First-principles data

We ran GGA-PBE on monoclinic GeSi2N4 (P21/m) (+0.5% uniaxial strain along [001]) and found that its calculated direct gap E_g,dir is 3.572 eV.
When tetragonal Mg2CdZnO4 (P4mm) (+0.8% uniaxial strain along [110]) is calculated with MACE-MPA-0 (machine-learned potential) (remark: without LO-TO splitting), the highest optical phonon frequency at Γ is 533 1/cm.
When ZrPd4Te5Se5 (P3m1) is calculated with LAK, the density of states within about 0.4 eV of the Fermi energy is 0.386 states/eV per atom.
We ran r²SCAN on tetragonal SrPbTi2O6 (P4/mmm) (-1% biaxial strain in the (001) plane) and found that its volume per atom is 11.9 Å³/atom.
When trigonal InGaAs2 (P3m1) is calculated with GGA-PBE (remark: without LO-TO splitting), the highest optical phonon frequency at Γ is 233 1/cm.
We ran rev-vdW-DF2 on orthorhombic AlB5N4P2 (Amm2) and found that its volume per atom is 11.9 Å³/atom.
When rhombohedral PbHgTe2 (R3m) is calculated with PBE+D3(BJ) (remark: without LO-TO splitting), the highest optical phonon frequency at Γ is 140 1/cm.
We ran r²SCAN on MgZnSe2 (R3m) and found that its calculated direct gap E_g,dir is 2.244 eV.
Experimentally, Pd (Fm-3m) has a volume of 14.71 Å³/atom (diffraction). When Pd (Fm-3m) is calculated with GGA-PBE, the volume per atom is 15.3 Å³/atom.
We ran PBE+U on monoclinic CaMnCO5 (Cm) and found that its magnetic moment per atom is 0.38 Bohr magnetons per atom.
We ran GGA-PBEsol on tetragonal K4PtNiH4 (P4/mmm) (-2% uniaxial strain along [110]) and found that its strain energy per atom is 1.170 meV atom⁻¹ and its applied uniaxial stress (σ > 0 for tension) is -0.897 GPa.
When Ta2MnB2 (P4/mbm) is calculated with GGA-PBE, the highest spin moment of any atom is 0.620 μ_B.
We ran TPSS on NiGa2S4 (C2/m) (+1% uniaxial strain along [010]) and found that its highest spin moment of any atom is 1.231 μ_B.
When monoclinic GeSi5 (C2/m) (+3.6% biaxial strain in the (100) plane) is calculated with PET-OMat-S (machine-learned potential), the strain energy per atom is 26.23 meV atom⁻¹ and the average in-plane normal stress (+ tensile, − compressive) is 5.417 GPa.
We ran GGA-PBEsol on NaLiNb2O6 (R3) (-1% uniaxial strain along [0001]) and found that its volume per atom is 11.3 Å³/atom.
We ran HSE on kesterite Cu2ZnGeTe4 (-1.6% biaxial strain in the (001) plane) and found that its calculated direct gap E_g,dir is 0.674 eV.